Task: estimate the HISS result for a (010) surface slab of Ag$_5$Sn (film thickness ~9 Å, {110}-oriented with respect to the parent cubic axes, Cu in place of the outermost Ag).
Answer: calculated bandgap 0.00 eV

When bulk SnSe (phase not stated) is measured, the band gap is 0.9 eV (indirect, bulk).
Task: estimate the HSE06 result for the (110) surface of rock-salt SnSe [Fm-3m] (14.7 Å film).
Answer: calculated bandgap 0.00 eV

Task: estimate the PBEsol result for a (010)-oriented Hg$_3$SSe$_2$ surface [Cc, #9] (film thickness 6.4 Å).
Answer: specific surface energy 0.25 J/m2

Q: What does HSE12 give for a (010) surface slab of LuYO$_4$ (approximately 7 Å thick, indexed in the ordered unit cell, with La on the outermost Lu sites)?
A: The calculated E$_g$^dir is 4.401 eV.

Q: What does PET-OMat-S (machine-learned potential) give for LiAuS$_2$ [C2/m, #12]?
A: The modulus of rigidity (Hill average) is 14.50 GPa, the VRH-averaged elastic modulus E is 38.47 GPa and the isotropic Poisson ratio (VRH) is 0.326.

Experiment gives In0.6Al0.4P (alloy, P63mc) a band gap of 2.23 eV (nanostructure, 300 K, photoluminescence).
Task: estimate the HSEsol result for a (010)-oriented ordered In$_{0.6}$Al$_{0.4}$P surface [Cm, #8] (film thickness 6.1 Å).
Answer: calculated bandgap 1.27 eV

Task: estimate the WC result for a (11$\bar{2}$0)-oriented KRhSe$_2$ surface [P$\bar{3}$m1, #164] (film thickness 9.6 Å).
Answer: conduction band minimum below the vacuum level 3.34 eV

Task: estimate the HSE06 result for Ba$_2$SrCaTe$_4$ [P2/m, #10].
Answer: calculated widest DOS gap near the Fermi level E$_F$ 2.259 eV and calculated HOMO-LUMO energy gap ΔE$_{HL}$ 2.259 eV

Q: What does PET-OMat-S (machine-learned potential) give for Rb$_2$CaZn$_2$S$_4$ [C2/m, #12]?
A: The formation enthalpy is -1.25 eV/atom.

Q: What does r²SCAN give for Ag$_{15}$In$_4$Bi [P4/mmm, #123]?
A: The lattice constant a is 4.205 Å and the lattice constant c is 21.24 Å.

Task: estimate the LDA result for Sc5Ru4Ga [P4/mmm] (remark: doubtful: it includes the strain energy of another functional's geometry).
Answer: formation enthalpy -0.57 eV/atom

Task: estimate the PBEsol result for the (11-20) surface of Mg2Pd4AuBi [R-3m] (11.3 Å film).
Answer: specific surface energy 1.03 J/m2

Q: What does MACE-MPA-0 (machine-learned potential) give for ZrTeSe [Cm, #8]?
A: The θ$_D$ from the mean sound velocity is 217.6 K.

Task: estimate the r²SCAN result for a (001)-oriented Y$_6$CoCu$_5$ surface [Immm, #71] (film thickness 14.4 Å).
Answer: mean density of states in a window of roughly ±0.2 eV centred on E$_F$ 0.709 states/eV per atom

Q: What does PBEsol give for substitutional Y on the In site (Y$_\text{In}$) in CdIn$_2$O$_4$ [I4$_1$/amd, #141] (1 out of 8)?
A: The lattice constant a is 6.526 Å, the lattice constant c is 9.221 Å, the average distance from the impurity site to the 6 nearest atoms is 2.251 Å and the change in average atomic volume is 1.168 %.

Q: What does PBEsol give for In$_2$ZrF$_6$ [C2/m, #12] (remark: doubtful: it relaxed to a cell whose proportions differ from the given one's by over 8%)?
A: The transverse wave speed c$_T$ in a polycrystalline solid is 1.323 km/s and the θ$_D$ from the mean sound velocity is 164.4 K.

Q: What does r2SCAN+SOC give for substitutional Nb on the vanadium site (Nb$_\text{V}$) (site 2 of 8) in V$_2$IrCoGe$_2$ [Pm, #6] (1 out of 16) (remark: doubtful: it includes the strain energy of another functional's geometry)?
A: The substitution energy E$_{sub}$ is -0.19 eV.

Task: estimate the PBEsol result for V$_2$W [Fd$\bar{3}$m, #227].
Answer: bulk modulus 251 GPa

Q: What does HSE06 give for a (100)-oriented BaTeSe surface [Imm2, #44] (film thickness 8.7 Å) (remark: doubtful: it includes the strain energy of another functional's geometry)?
A: The specific surface energy is 0.42 J/m2.

Task: estimate the r2SCAN+D3(BJ) result for substitutional Ge on the C site (Ge$_\text{C}$) in Sc$_2$C [P$\bar{3}$m1, #164] (x_Ge = 5.56%).
Answer: mean density of states in a window of roughly ±0.4 eV centred on E$_F$ 0.744 states/eV per atom

Q: What does r2SCANh give for a neutral Mg vacancy (site 1 of 2) in Mg2Cd4ZnSe7 [R3m] (42-atom cell)?
A: The calculated widest DOS gap near the Fermi level E$_F$ is 1.566 eV, the calculated HOMO-LUMO energy gap ΔE$_{HL}$ is 0.151 eV, the total magnetization of the cell is 2 μ_B and the max. atomic spin moment m$_s$ is 0.341 μ_B.

Q: What does HSEsol give for a (010)-oriented In$_2$Ga$_2$As$_3$Sb surface [Cm, #8] (film thickness 6.3 Å)?
A: The E$_{vac}$ − E$_{VBM}$ is 5.33 eV.

Task: estimate the HSE06 result for a neutral Ag-on-Ca antisite in CaMg2LaAg4 [R-3m] (32-atom cell).
Answer: mean density of states in a window of roughly ±0.4 eV centred on E$_F$ 0.457 states/eV per atom

Q: What does PBEsol give for SrCaCo$_4$GaB$_3$ [C2, #5]?
A: The formation enthalpy is -0.24 eV/atom.